[HSE06@PBE] Zn3SSe2 (Cmc21), (100) surface, 11.7 Å film: ionization energy = 6.59 eV
[DFT (PBEsol)] orthorhombic AlTaO₄ (Cmmm, No. 65): volume = 10.4 Å³/atom; vs expt.: AlTaO4 (C2/m): volume = 11.73 Å³/atom (diffraction)
[DFT (PBE)] monoclinic ZnAl₆SiN₈ (Pm, No. 6), Zn_N⁰ center (site 5 of 6), 32-atom cell: net spin moment of the cell = 1 μB, largest spin moment on one atom = 0.068 μB
[PW91] Co, film, in (001) orientation,, about 12 Å thick, with Ni for the outermost Co: net magnetic moment = 1.36 μB/atom